Calculated properties

## tetragonal CdP₂
HSE06+D3 results
remark: of the electrons alone, at long wavelengths
n: 2.86
birefringence: 0.0880
measured: refractive index 3.422 (single crystal, at 632.8 nm, in the basal plane, 293 K)

## BeTe (F-43m)
HSE06 hybrid DFT results
remark: of the electrons alone, at long wavelengths
n: 2.61
birefringence: 0.000
measured: refractive index 2.65 (at 589 nm)

## α-Bi₂O₂(SeO₃)
HSE06 hybrid DFT results
remark: of the electrons alone, at long wavelengths
n: 2.06
birefringence: 0.131

## Bi2Mo3O12 (P21/c)
r2SCANh results
remark: of the electrons alone, at long wavelengths
n: 2.18
birefringence: 0.137

## CaGa2O4 (Pna21)
DFT (PBEsol) results
remark: of the electrons alone, at long wavelengths
n: 1.89
birefringence: 0.0478
measured: CaGa2O4 (phase not stated): refractive index 1.778 (at 589 nm, greatest principal value)

## fluorite-type SrCl2 (Fm-3m), on the r2SCAN+D4 structure
r2SCAN meta-GGA results
remark: of the electrons alone, at long wavelengths
n: 1.67
birefringence: 0.000
measured: refractive index 1.65 (at 589 nm)

## cochromite (CoCr₂O₄)
revPBE+D3 results
remark: D3 may have made this false; of the electrons alone, at long wavelengths
n: 3.22
birefringence: 0.000

## Ca4GdO(BO3)3 (Cm)
PBE+D3 results
remark: of the electrons alone, at long wavelengths
n: 1.80
birefringence: 0.0359
measured: size of the birefringence 0.033 (single crystal, at 1064 nm)

## Ba₂TiGe₂O₈ (Cmm2)
DFT-LDA results
remark: of the electrons alone, at long wavelengths
n: 1.89
birefringence: 0.0342

## LiI (Fm-3m)
r2SCANh results
remark: of the electrons alone, at long wavelengths
n: 1.93
birefringence: 0.000
measured: refractive index 1.955 (NaCl type, at 589 nm, 291 K)

## gamma-CuCl
HSE06 hybrid DFT results
remark: of the electrons alone, at long wavelengths
n: 1.91
birefringence: 0.000
measured: refractive index 1.996 (single crystal, at 535 nm, 298 K)

## PbCuAsS₃ (Pmn2₁)
HSE06+D3 results
remark: of the electrons alone, at long wavelengths
n: 2.88
birefringence: 0.0911

## rock-salt CaSe
r2SCANh results
remark: of the electrons alone, at long wavelengths
n: 2.21
birefringence: 0.000
measured: refractive index 2.274 (B1, at 589 nm)

## zircon (ZrSiO₄)
revPBE results
remark: of the electrons alone, at long wavelengths
n: 2.04
birefringence: 0.0646
measured: refractive index 1.923 (zircon, at 589.3 nm, 293 K), size of the birefringence 0.059 (zircon, at 589 nm)

## tremolite Ca₂Mg₅Si₈O₂₂(OH)₂, geometry: r2SCAN-rVV10
r2SCAN meta-GGA results
remark: of the electrons alone, at long wavelengths
n: 1.63
birefringence: 0.0303
measured: refractive index 1.61 (tremolite, at 589 nm), size of the birefringence 0.027 (tremolite)

## β-PbF₂
DFT (PBEsol) results
remark: of the electrons alone, at long wavelengths
n: 1.85
birefringence: 0.000
measured: refractive index 1.767 (CaF2 type, at 589 nm)

## CdGeP₂ chalcopyrite, at the r²SCAN equilibrium geometry
DFT (PBEsol) results
remark: on the structure from r²SCAN, of the electrons alone, at long wavelengths
n: 3.60
birefringence: 0.0437
measured: refractive index 3.15 (chalcopyrite, at 10600 nm), size of the birefringence 0.0551 (at 850 nm, optically positive, prism)

## BaTe₄O₉ (C2/c)
DFT (PBE) results
remark: of the electrons alone, at long wavelengths
n: 2.08
birefringence: 0.223

## chalcopyrite AgGaS2 (I-42d), on the r2SCAN structure
r2SCAN with independent particles and G0W0's gap, at 589 nm results
n: 2.57
measured: refractive index 2.4 (chalcopyrite, mid-infrared)

## CaSi2B2O8 (Pnma), on the r2SCAN+D4 structure
r2SCAN meta-GGA results
remark: of the electrons alone, at long wavelengths
n: 1.65
birefringence: 0.00448
measured: refractive index 1.633 (danburite, at 589 nm), size of the birefringence 0.006 (danburite, single crystal, at 589 nm)

## ilmenite CoTiO₃, r2SCAN-D4 optimized structure
HSE06 hybrid DFT results
remark: on the structure from r²SCAN+D4, of the electrons alone, at long wavelengths
n: 2.29
birefringence: 0.176

## BaEr₂ZnO₅ (Pnma), geometry: r2SCAN-rVV10
r2SCAN meta-GGA results
remark: of the electrons alone, at long wavelengths
n: 2.05
birefringence: 0.0189

## HgIn₂Te₄ (I4̄2m)
B3LYP results
remark: of the electrons alone, at long wavelengths
n: 2.97
birefringence: 0.00620

## rock-salt AgCl (Fm3̄m), at the r²SCAN equilibrium geometry
r2SCAN with independent particles and HSE06's gap, at 589 nm results
n: 2.13
birefringence: 0.000
measured: refractive index 2.0965 (at 500 nm, 297.05 K)

## calcite-type MgCO₃
revPBE results
remark: of the electrons alone, at long wavelengths
n: 1.65
birefringence: 0.194
measured: refractive index 1.65 (magnesite, orientation-averaged, visible, relative to air), size of the birefringence 0.202 (magnesite, single crystal, at 589 nm)

## hexagonal perovskite Ba₅Ta₄O₁₅, at the r²SCAN equilibrium geometry
r2SCAN with independent particles and HSE06's gap, at long wavelengths results
n: 2.06
birefringence: 0.0791

## zincospiroffite (Zn₂Te₃O₈)
RPBE results
remark: it relaxed far from the starting structure; of the electrons alone, at long wavelengths
n: 1.87
birefringence: 0.350

## aragonite (CaCO₃)
BLYP results
remark: of the electrons alone, at long wavelengths
n: 1.67
birefringence: 0.171
measured: refractive index 1.63 (aragonite, at 589 nm, mean of principal indices), size of the birefringence 0.15 (aragonite, single crystal, at 589 nm)

## Bi2O2Se (I4/mmm)
DFT (PBEsol) results
remark: of the electrons alone, at long wavelengths
n: 3.59
birefringence: 0.518

## rhombohedral Bi2Te3 (R-3m)
B3LYP results
remark: it relaxed far from the starting structure; of the electrons alone, at long wavelengths
n: 3.38
birefringence: 2.22
measured: refractive index 9.2 (single crystal, at 11000 nm, 118 K, infrared)

## LiFePO₄ (Pnma), geometry optimized at the r²SCAN+U level
r2SCAN+U with independent particles and r2SCAN+U's gap, at long wavelengths results
n: 1.74
birefringence: 0.0141
measured: refractive index 1.7 (triphylite, at 589 nm, greatest principal value), size of the birefringence 0.007 (triphylite, at 589 nm)

## Ba₂ZnSi₂O₇ (C2/c)
r2SCAN meta-GGA results
remark: of the electrons alone, at long wavelengths
n: 1.73
birefringence: 0.0231